1. CdPbAs2 [P-4m2, #115], at p = 2 GPa: PET-MAD-S 1.6 (machine-learned potential) (remark: without LO-TO splitting) top optical phonon 210 cm⁻¹
2. SnWO5 [I4mm, #107]: LDA density 4.944 g/cm³, mean distance to the nearest neighbour 1.851 Å, lattice constant a 5.269 Å, lattice constant c 9.255 Å, mean distance from the Sn site to its 5 nearest neighbours 1.973 Å
3. SnGeS2Te2 [Pm]: PBE+D3(BJ) shortest distance from S to its first shell of neighbours 2.395 Å, longest distance from S to its first shell of neighbours 2.602 Å
4. WCoSi [Pnma]: MACE-MPA-0 (machine-learned potential) energy of formation -0.4 eV per atom
5. bismuth sulfide [R-3m, #166], (0001)-plane biaxial strain: -0.75%: optB88-vdW lowest optical phonon at the zone centre (negative if imaginary) 42.24 cm⁻¹
6. LiRu3S6 [P-3m1, #164]: PBE+D3(BJ) volume 16 Å³ per atom
7. Ge3Sn3N8 [P-6, #174], at p = 10 GPa: HSE06@PBE theoretical smallest direct gap 2.133 eV
8. NaLiTe [Pnma, #62]: GGA-PBEsol lattice constant a 7.634 Å, lattice constant b 4.556 Å, lattice constant c 8.262 Å, density 3.641 g/cm³, mean distance to the nearest neighbour 2.905 Å [experiment: a = 7.74, b = 4.624, c = 8.406 Å (diffraction, on the paper's own axes)]
9. Ag2NiV2F14 [C2/m, #12]: PBE+U energy of formation -2.4 eV per atom
10. MoAs2 [C2/m], started as C2: GGA-PBEsol shortest distance from Mo to another atom 2.561 Å
11. Ag3PS4 [Pmn21], +1.2% biaxial strain in the (001) plane: r²SCAN hole mass (harmonic mean over directions) 1.221 m_e, energy relative to the unstrained cell 1.416 meV/atom, mean in-plane stress, positive in tension 0.955 GPa
12. ZnCl2 [Pna21]: PBE+D3(BJ) lowest optical phonon at the zone centre (negative if imaginary) 34.29 cm⁻¹, mean electronic relative permittivity 3.098, long-wavelength refractive index (mean over directions) 1.760 [experiment: ZnCl2 (phase not stated): refractive index 1.681 (at 589 nm)]
13. CeRu2Si2 [I4/mmm, #139]: SevenNet-0 (machine-learned potential) (remark: without LO-TO splitting) top optical phonon 351 cm⁻¹
14. Hf2Ag [I4/mmm, #139]: r²SCAN volume 20 Å³ per atom
15. WMoO6 [P4/mmm]: PET-MAD-S 1.6 (machine-learned potential) volume 14 Å³ per atom
16. Nb3W3Al2 [Pmm2, #25]: rSCAN density of states within about 0.2 eV of the Fermi level 0.858 states/eV per atom